Computed values

* KEuPSe₄ in P2₁/m, lattice parameters and atomic positions from r2SCAN+rVV10: PBE0 calculated direct band gap 2.31 eV [lab value: band gap = 1.88 eV]
* Cs₂HgSe₂ in Pbam: PBE0 formation energy -1.01 eV/atom
* Heusler Ni₂TiGa in Fm3̄m: optB86b-vdW a-axis lattice constant 5.850 angstrom [lab value: a = 5.88 Å (diffraction)]
* Th3P4-type La₃Se₄: DFT-HSE06 a-axis lattice constant 9.061 angstrom [lab value: a = 9.06 Å (diffraction)]
* Mo2C in Pbcn: DFT-PBEsol a-axis lattice constant 4.705 angstrom, length of lattice vector b 6.009 angstrom, lattice constant c 5.177 angstrom [lab value: a = 4.733, b = 6.029, c = 5.205 Å (orthorhombic beta phase, 300 K, Pbcn setting, powder XRD, on the paper's own axes)]
* magnesium aluminium oxide spinel: rev-vdW-DF2 bulk elastic modulus 187 GPa [lab value: bulk modulus = 196.9 GPa (adiabatic)]
* CoGa₂O₄ (cobalt gallate) in Imma: r2SCAN+D4 formation energy -1.87 eV/atom
* defect chalcopyrite CdIn2Te4 in I-4, on the r2SCAN+rVV10 structure: r2SCAN0 calculated energy band gap 2.53 eV [lab value: band gap = 1.15 eV (293 K, indirect, unpolarized, optical absorption)]
* α-iron tetraphosphide in P2₁/c, geometry optimized with r2SCAN: HSE06 with spin-orbit coupling calculated energy band gap 2.04 eV [lab value: band gap = 0.32 eV (monoclinic, 300 K, thermal gap, twice the resistivity activation energy, resistivity vs temperature)]
* cubic perovskite barium zirconium oxide: revPBE+D3 ε_s 68.3 [lab value: static permittivity = 36 (cubic perovskite, ceramic, 300 K, dielectric spectroscopy)]
* GaF₃ (gallium(III) fluoride) in R3̄c, geometry optimized with r2SCAN: HSE06 with spin-orbit coupling calculated direct band gap 7.76 eV [lab value: band gap = 9.6 eV (rhombohedral)]
* cubic perovskite barium metastannate: vdW-DF-cx a-axis lattice constant 4.128 angstrom [lab value: a = 4.12 Å (perovskite)]
* BaTi₅O₁₁ (barium pentatitanate) in P2₁/c: DFT-HSE06 ε_∞ 4.89
* LaPO4 in P21/c: vdW-DF2 effective isotropic shear modulus μ 47.8 GPa, Young's modulus (isotropic average) 124 GPa, orientation-averaged Poisson's ratio 0.300, elastic constant C11 217 GPa, elastic constant C12 65.1 GPa, elastic constant C13 62.6 GPa [lab value: shear modulus = 58 GPa (polycrystal), Young's modulus = 133 GPa (polycrystal), Poisson's ratio = 0.28 (monazite)]
* LaNi in Cmcm: B3LYP a-axis lattice constant 3.872 angstrom, length of lattice vector b 11.282 angstrom, lattice constant c 4.410 angstrom [lab value: a = 3.907, b = 10.81, c = 4.396 Å (on the paper's own axes)]
* CsAg₅Te₃ in P4₂/mnm: vdW-DF3-opt2 formation energy -0.27 eV/atom
* celestine (SrSO4) in Pnma: BLYP formation energy -2.15 eV/atom [lab value: formation enthalpy = -1453.2 kJ/mol (celestite, 298 K)]
* Pd₂MnSn in Fm3̄m: vdW-DF3-opt2 atomic volume 16.1 A^3/atom [lab value: volume = 16.25 Å³/atom (diffraction)]
* NaB3O5 in P21/c: optB86b-vdW atomic volume 11.1 A^3/atom [lab value: volume = 11.12 Å³/atom (diffraction)]
* defect stannite HgIn₂Te₄: DFT-PBEsol formation energy -0.26 eV/atom
* layered monoclinic germanium disulphide, lattice parameters and atomic positions from r2SCAN+rVV10: CAM-B3LYP calculated energy band gap 6.33 eV [lab value: GeS2 (amorphous, glass): optical gap = 3.2 eV (approximate)]
* ScPd in Pm-3m: BLYP formation energy -0.97 eV/atom [lab value: formation enthalpy = -178.6 kJ/mol (powder, direct synthesis calorimetry)]
* K2AgIn3Se6 in C2/c: r2SCANh a-axis lattice constant 11.801 angstrom, length of lattice vector b 11.783 angstrom, lattice constant c 21.347 angstrom, crystallographic angle β 98.19 °
* α-aluminium oxide in R3̄c: optB86b-vdW a-axis lattice constant 4.791 angstrom, lattice constant c 13.057 angstrom [lab value: a = 4.75, c = 12.97 Å (corundum, hexagonal axes)]